Simulation summary

BiSbSTe2 (No. 160) / PBE+D3(BJ) (remark: without LO-TO splitting) / top zone-centre optical mode: 196 1/cm
Cd3ZnS4 (No. 215), (001) in-plane biaxial strain of +1% / PET-OMat-S (machine-learned potential) (remark: without LO-TO splitting) / top zone-centre optical mode: 279 1/cm
BiAl3O6 (No. 146) / r²SCAN (remark: without LO-TO splitting) / top zone-centre optical mode: 755 1/cm
CaZn2PBi (No. 47) / PET-MAD-S 1.6 (machine-learned potential) (remark: without LO-TO splitting) / top zone-centre optical mode: 291 1/cm
B20 FeSi, -3% strain applied along the [001] axis / GGA-PBEsol (remark: without LO-TO splitting) / top zone-centre optical mode: 499 1/cm [measured: unstrained FeSi (cubic B20, P213): highest zone-centre phonon = 454 cm⁻¹ (single crystal, 4 K, far-infrared reflectivity)]
NiPdSi (F-43m), on the lattice of PtPdSi / GGA-PBEsol (remark: without LO-TO splitting) / top zone-centre optical mode: 300 1/cm
CoBr2, free-standing 2D crystal / PET-OMat-S (machine-learned potential) (remark: without LO-TO splitting) / top zone-centre optical mode: 190 1/cm
NiZn4 (I4/mmm) / PET-OMat-S (machine-learned potential) (remark: without LO-TO splitting) / top zone-centre optical mode: 239 1/cm
AuB3O6 (C2), on the lattice of LaB3O6 / MACE-MPA-0 (machine-learned potential) (remark: without LO-TO splitting) / top zone-centre optical mode: 1293 1/cm
Cd5Zn5S2Se8 (No. 8) / PET-MAD-S 1.6 (machine-learned potential) (remark: without LO-TO splitting) / top zone-centre optical mode: 305 1/cm
Ag3NO4 (No. 218) / SevenNet-l3i5 (machine-learned potential) (remark: without LO-TO splitting) / top zone-centre optical mode: 766 1/cm
MoTe2, free-standing 2D crystal, under an in-plane biaxial strain of +1% / DFT-LDA (remark: without LO-TO splitting) / top zone-centre optical mode: 294 1/cm
BaAl2ZrO6 (No. 123) / MACE-MPA-0 (machine-learned potential) (remark: without LO-TO splitting) / top zone-centre optical mode: 831 1/cm
δ′-NbN / GGA-PBEsol (remark: without LO-TO splitting) / top zone-centre optical mode: 567 1/cm
LiHgP (No. 216), (111) in-plane biaxial strain of +2% / PET-MAD-S 1.6+D3(BJ) (machine-learned potential) (remark: without LO-TO splitting) / top zone-centre optical mode: 267 1/cm
HgZn4Se3Te2 (No. 160) / Stillinger-Weber (force field) (remark: without LO-TO splitting) / top zone-centre optical mode: 322 1/cm
TiSiO4 (No. 5) / rigid-ion Morse (force field) (remark: without LO-TO splitting) / top zone-centre optical mode: 1064 1/cm
SrAgNiAs2 (No. 119) / MACE-MPA-0 (machine-learned potential) (remark: without LO-TO splitting) / top zone-centre optical mode: 184 1/cm
Li2TaNbO6 (R-3), +1.5% biaxial strain in the (0001) plane / MACE-MPA-0 (machine-learned potential) (remark: without LO-TO splitting) / top zone-centre optical mode: 875 1/cm
ScInN2 (No. 187) / GGA-PBEsol (remark: without LO-TO splitting) / top zone-centre optical mode: 539 1/cm
gray As / GGA-PBE (remark: without LO-TO splitting) / top zone-centre optical mode: 244 1/cm [measured: highest zone-centre phonon = 257 cm⁻¹ (A1g mode, crystalline As, Raman spectroscopy)]
CaPbHf2O6 (No. 99) / MACE-MPA-0 (machine-learned potential) (remark: without LO-TO splitting) / top zone-centre optical mode: 767 1/cm
VNbO4 (No. 115) / SevenNet-l3i5 (machine-learned potential) (remark: without LO-TO splitting) / top zone-centre optical mode: 602 1/cm
BaBi2Pb (P4/mmm) / GGA-PBEsol (remark: without LO-TO splitting) / top zone-centre optical mode: 117 1/cm
CsCl-type CoAl, +0.75% strain applied along the [001] axis / GGA-PBEsol (remark: without LO-TO splitting) / top zone-centre optical mode: 340 1/cm
In2AlAs2Sb (No. 44), +2% [001] uniaxial strain, lateral dimensions fixed / DFT-LDA (remark: without LO-TO splitting) / top zone-centre optical mode: 328 1/cm
Cd2HgS2Se (No. 156), (0001) in-plane biaxial strain of +1.6% / PBE+D3(BJ) (remark: without LO-TO splitting) / top zone-centre optical mode: 280 1/cm
hcp Os / PET-OMat-S (machine-learned potential) (remark: without LO-TO splitting) / top zone-centre optical mode: 206 1/cm
AuZr2 (No. 139), using the CuZr2 cell parameters / GGA-PBE (remark: without LO-TO splitting) / top zone-centre optical mode: 235 1/cm
Sc3AlN4 (No. 215) / r²SCAN (remark: without LO-TO splitting) / top zone-centre optical mode: 639 1/cm
CaFCl (No. 194), (11-20) in-plane biaxial strain of -1% / GGA-PBE (remark: without LO-TO splitting) / top zone-centre optical mode: 324 1/cm
CdGeN2 (No. 156) / MACE-MPA-0 (machine-learned potential) (remark: without LO-TO splitting) / top zone-centre optical mode: 738 1/cm